[PET-OMAD-S (machine-learned potential)] Li3PSe2S2 (Fmm2), 1 + 1 superlattice: E_f = -0.84 eV atom⁻¹
[PBE] CaCoO2 (P4/mmm): magnetic moment = 0.50 Bohr magnetons per atom
[HSE06@PBE] thallous oxide, two-dimensional (2D) nanosheet, two layers, parallel, Tl over Tl: ionization potential (IP) = 5.12 eV
[PBE+D3(BJ)] indium monoselenide, two-dimensional (2D) nanosheet, two layers, turned 180°, Se over a hollow: lattice constant a = 4.028 Å, mean nearest-neighbour distance = 2.660 Å, vertical height h between the lowest and highest atoms = 13.63 Å, centre-to-centre interlayer spacing = 8.255 Å
[PBE] Ba2TeSe (P4/mmm), 1 + 1 superlattice (remark: doubtful): electron effective mass m* = 0.38 m_0
[PBEsol] CaFeO2 (P4/mmm): density = 4.678 g/cm³, mean nearest-neighbour distance = 2.038 Å, lattice constant a = 3.788 Å, lattice constant c = 3.164 Å, mean bond length at the Ca site for 8-fold coordination = 2.468 Å [measured: a = 3.891, c = 3.354 Å (diffraction)]
[PBEsol] CoPtNi2 (P2/m): E_f = -0.02 eV atom⁻¹
[PET-OMat-S (machine-learned potential)] Hf2TaNbC2N2 (R3m), 2 + 2 superlattice: E_f = -1.15 eV atom⁻¹
[LDA] NiCuAl (I4mm): calculated bandgap = 0.00 eV
[PET-OMat-S (machine-learned potential)] CoRh (P4/mmm), 1 + 1 superlattice: volume per atom = 12.3 Å³ per atom
[LDA] YBiO2Cl2 (P21/m), 2 + 2 superlattice: electron effective mass m* = 0.77 m_0
[SevenNet-0 (machine-learned potential)] ScGaN2 (P4/mmm): volume per atom = 10.8 Å³ per atom
[SevenNet-0 (machine-learned potential)] In2Te3, sheet (remark: doubtful: it includes the strain energy of another functional's geometry): E_f = -0.29 eV atom⁻¹
[rev-vdW-DF2] molybdenum ditelluride, two-dimensional (2D) nanosheet, two layers, turned 180°, Te over Mo: lattice constant a = 3.541 Å, mean nearest-neighbour distance = 2.732 Å, vertical height h between the lowest and highest atoms = 10.71 Å, centre-to-centre interlayer spacing = 7.082 Å
[HSE06@PBE] MoSeTe, two-dimensional (2D) nanosheet (remark: doubtful): ionization potential (IP) = 5.60 eV
[LDA] TaWN (R3m), 1 + 1 superlattice: density = 17.10 g/cm³, mean nearest-neighbour distance = 2.139 Å, lattice constant a = 2.893 Å, lattice constant c = 15.22 Å, mean bond length at the Ta site for 3-fold coordination = 2.171 Å, mean bond length at the W site for 3-fold coordination = 2.123 Å